We ran HSE06 on orthorhombic Rh2Sb (100) [Pnma] (5.7 Å thick film) and found that its computed electronic band gap is 0.00 eV.
When orthorhombic YRu2AsP [Fmm2] is calculated with HSE06, the computed electronic band gap is 0.00 eV.
We ran PBEsol on a (110) film of CaSnO3 (about 12 Å thick (on the ordered crystal's own axes), with Ba for the outermost Ca) (remark: doubtful: the cells may differ in a second way, such as a distortion that only some of them made, so their differences needn't come from the stated change) and found that its computed electronic band gap is 2.01 eV.
When monoclinic Zr8C3N2 [C2/m] is calculated with HSE06, the computed electronic band gap is 0.00 eV.
When monoclinic Pt4Ag2Se5S [Cm] is calculated with PBEsol, the computed electronic band gap is 0.00 eV.
We ran HSE06+D3 on a two-dimensional (2D) nanosheet of monoclinic RhPoBr [C2/m] (3 ML) and found that its computed electronic band gap is 1.56 eV.
When monoclinic In2BiO5 (110) [C2/c] (10.0 Å thick film) is calculated with HSE06 (remark: doubtful: the cells may differ in a second way, such as a distortion that only some of them made, so their differences needn't come from the stated change), the computed electronic band gap is 2.20 eV.
We ran PBEsol on rhombohedral Mg2Pb3S4Se (11-20) [R-3m] (4.0 Å thick film) and found that its computed electronic band gap is 2.44 eV.
We ran r2SCAN on the (11-20) surface of LaZrSbO6 [P312] (5.4 Å film) and found that its computed electronic band gap is 3.14 eV.
When Pd3Au [I4/mmm] is calculated with PBEsol, the computed electronic band gap is 0.00 eV.
We ran QSGW on monoclinic Zn3BiI3 [Pm] and found that its computed electronic band gap is 1.72 eV.
We ran HISS+SOC on a two-dimensional (2D) nanosheet of orthorhombic TiGeTe4 [Cmc21] (2 ML) and found that its computed electronic band gap is 0.94 eV.
When a two-dimensional (2D) nanosheet of rhombohedral GeAs2Te4 [R-3m] (2 ML) is calculated with r2SCAN, the computed electronic band gap is 0.49 eV.
When a film with its surfaces parallel to the (100) planes of CeCoGeH (roughly 10 Å in thickness, outermost Ce sites occupied by Y) is calculated with PBEsol, the computed electronic band gap is 0.00 eV.
When orthorhombic Pb4S3Se (100) [Pmmn] (6.3 Å thick film) is calculated with WC, the computed electronic band gap is 0.00 eV.
We ran HISS on a film with its surfaces parallel to the (100) planes of Pd5Au7 (~13 Å thick ({10-12} of the parent hexagonal lattice), outermost Au replaced by Ni) and found that its computed electronic band gap is 0.00 eV.
We ran HSE06 on a film with its surfaces parallel to the (110) planes of Zr3RuO (≈9-Å-thick layer with the outermost Zr substituted by Sn, indices in the ordered crystal's lattice basis) and found that its computed electronic band gap is 0.00 eV.
When monoclinic Sr3Au2Sn2 (001) [C2/m] (15.1 Å thick film) is calculated with PBEsol, the computed electronic band gap is 0.00 eV.
When a film with its surfaces parallel to the (001) planes of RhPt2Bi4 (≈12-Å-thick layer with the outermost Bi substituted by Sb, indices in the ordered crystal's lattice basis) is calculated with HSE06, the computed electronic band gap is 0.00 eV.
When orthorhombic Ti2IrRh (001) [Cmcm] (6.4 Å thick film) is calculated with r2SCAN, the computed electronic band gap is 0.00 eV.
We ran MS-PBEl on trigonal CeAl2Ge2 (11-20) [P-3m1] (8.5 Å thick film) and found that its computed electronic band gap is 0.00 eV.
We ran mBEEF on orthorhombic TiIrGe (001) [Pnma] (14.7 Å thick film) and found that its computed electronic band gap is 0.00 eV. In experiments on bulk TiIrGe (Pnma), the band gap is 0 eV (a metal, no gap).
We ran HISS on monoclinic HfTiZr8In2 [C2/m] and found that its computed electronic band gap is 0.00 eV.
When trigonal KNaO [P3m1] is calculated with B3PW91, the computed electronic band gap is 2.79 eV.
When tetragonal Ti2VSi2 (100) [P4/mbm] (9.6 Å thick film) is calculated with vdW-DF2, the computed electronic band gap is 0.00 eV.
We ran rev-vdW-DF2 on the (110) surface of ZrTaRu [I4mm] (11.3 Å film) and found that its computed electronic band gap is 0.00 eV.
When monoclinic Si2C3 [Cm] is calculated with GLLB-SC, the computed electronic band gap is 1.41 eV.
We ran r2SCAN on monoclinic PdGa3Sn [P21/m] and found that its computed electronic band gap is 0.00 eV.
When triclinic MnIr2Ni6 (100) [P-1] (8.6 Å thick film) is calculated with PBEsol (remark: not the ground state), the computed electronic band gap is 0.00 eV.
When the (110) surface of Pb4SnTe5 [I4/mmm] (9.6 Å film) is calculated with r2SCAN+rVV10, the computed electronic band gap is 0.82 eV. In the lab, Pb0.8Sn0.2Te (alloy, Fm-3m) shows a band gap of 0.21 eV (300 K, p-type, near-surface region, from extrapolation of capacitance curve, electrolyte capacitance-voltage).
When monoclinic KAuCl2 (100) [C2/m] (12.2 Å thick film) is calculated with HISS+SOC, the computed electronic band gap is 5.45 eV.
When monoclinic MnCoFe4Pt2Pd2Ni2 [Pm] is calculated with HSE06, the computed electronic band gap is 0.00 eV.